DFT results

## BaLaNi2As2 (P-3m1), Sb substituting for As, 1 in 8
hybrid DFT (HSE06) results
remark: doubtful: it includes the strain energy of another functional's geometry
ΔE$_{sub}$: 0.56 eV

## V$_5$Mo$_4$Rh (P4/mmm, No. 123), (101) surface plane, 11.9 Å film
MS-B86bl results
remark: doubtful: it includes the strain energy of another functional's geometry
surface energy: 3.15 J m-2

## SrTcO$_3$ (C2/m, No. 12), (110) surface plane, 10.4 Å film
DFT (LDA) results
EA: 3.44 eV

## In$_3$GaP$_2$Sb$_2$ (P3m1, No. 156), tin on the indium site (next to 3 P and 1 Sb), 8.33% Sn
DFT (PBEsol) results
remark: doubtful: the moment doesn't fit the electron count, so bands are partly filled on this k-mesh
computed HOMO-LUMO energy gap ΔE$_{HL}$: 0.000 eV

## ZrSnS$_4$ (P2$_1$, No. 4), (100) surface plane, 6.2 Å film
HSE12 results
computed minimum direct band gap: 2.876 eV

## WCo$_3$Al$_2$ (P4/mmm, No. 123), (101) surface plane, 5.3 Å film
hybrid DFT (HSE06) results
computed E$_g$: 0.00 eV

## Zn7SeTe6 (R3m), S substituting for Te (site 4 of 6), 1 in 18
DFT (r2SCAN) results
unit-cell edge length a: 4.257 Å
unit-cell edge length c: 72.89 Å
average distance from the impurity site to the 4 nearest atoms: 2.394 Å
relative variation of the volume per atom: -1.726 %

## Cd$_2$OTe (I$\bar{4}$2d, No. 122)
hybrid DFT (HSE06) results
remark: doubtful: it includes the strain energy of another functional's geometry
formation energy: -0.71 eV per atom

## C54 TiSi$_2$, (110) surface plane, 4.1 Å film
rMS-RPBEl results
computed E$_g$: 0.00 eV
observed: bulk TiSi2 (Fddd): band gap 0 eV (a metal, no gap)

## Zr6MnInBi (P-6)
DFT (r2SCAN) results
computed E$_g$: 0.00 eV

## PdIn$_4$ (P4/nbm, No. 125), (001) surface plane, 5.8 Å film
DFT (LDA) results
remark: doubtful: the k-mesh, or the interpolation on it, may be too coarse
work function Φ: 4.37 eV

## Ti$_4$Mo$_3$ (C2/m, No. 12), (001) surface plane, 10.4 Å film
DFT (PBEsol) results
average DOS within approximately ±0.2 eV of the Fermi level: 1.169 states/eV per atom